First-principles data

Formula	Symmetry	System	experiment	Functional	Remark	Result
monoclinic chromic chloride	-	-	-	rev-vdW-DF2	doubtful	harmonic mean of the directional hole effective masses 2.475 m0
ordered AlAs0.5Sb0.5	R3m	neutral As_{Al} (next to 3 As and 1 Sb), 28-atom supercell, elemental reference states	-	MACE-MPA-0 (machine-learned potential)	-	energy of formation 1.6 eV
L12 TiZn3	-	(111) surface plane, film thickness 4.5 Å	-	optB86b-vdW	doubtful: it includes the strain energy of another functional's geometry	surface formation energy 1.4 J/m2
nickel monoxide (NiO)	R-3m	-	band gap 4.0 eV (powder, O K-edge x-ray emission and absorption)	GGA-PBE	-	computed largest eigenvalue gap in the neighborhood of the Fermi level 1.200 eV; computed occupied-unoccupied gap 1.200 eV
ordered Si0.875Ge0.125	R3	-	-	GGA-PBE	-	computed energy gap 0.0 eV
ThSb2	Cmme	Sn substituting for Sb (5-fold site), under +1.5% of biaxial strain in the (110) plane, 1 in 16	-	PET-MAD-S 1.6 (machine-learned potential)	-	substitution energy E_sub 1.5 eV
HfRe2	P63/mmc	-	-	GGA-PBEsol	-	electronic density of states near the Fermi level (within about 0.4 eV) 0.848 states/eV per atom
Cu3Sn	P6_3/mmc	(0001) surface plane, film thickness 6.5 Å	-	GGA-PBE	-	surface formation energy 0.9 J/m2
MnP-type palladium monogermanide	Pnma	(010) surface plane, film thickness 3.6 Å	-	GGA-PBE	-	computed energy gap 0.0 eV
TaNbP2	P-6m2	(11-20) surface, 4.9 Å film	-	GGA-PBE	doubtful: it includes the strain energy of another functional's geometry	surface formation energy 2.4 J/m2
ThMn2Ge2	I4/mmm	-	-	GGA-PBEsol	-	bulk modulus B 145 GPa
hexagonal gallium mononitride	-	(10-10) surface plane, film thickness 11.0 Å	electron affinity 4.06 eV ((10-10) face, scanning tunnelling spectroscopy in vacuum)	GGA-PBE	-	E_vac − E_CBM 4.0 eV
HfZr2TiO8	I-4	neutral V_{Hf}, 48-atom supercell	-	r²SCAN	-	mean radial displacement of the defect's first coordination shell (positive outward) 0.006 Å; largest displacement magnitude among host-lattice atoms 0.244 Å
InTe	P63/mmc	sheet, 3 layers	-	HSE	-	E_vac − E_CBM 3.9 eV
GeBiSbSe4	-	Mg substituting for Sb in a sheet, 1 in 4	-	GGA-PBEsol	doubtful	E_vac − E_F 5.5 eV
B2 NiMn	Pm-3m	(110) surface plane, film thickness 6.2 Å	-	GGA-PBE	-	average nearest-neighbor distance 2.480 Å; slab thickness between the outermost nuclei 4.197 Å; shortest nearest-neighbor distance 2.429 Å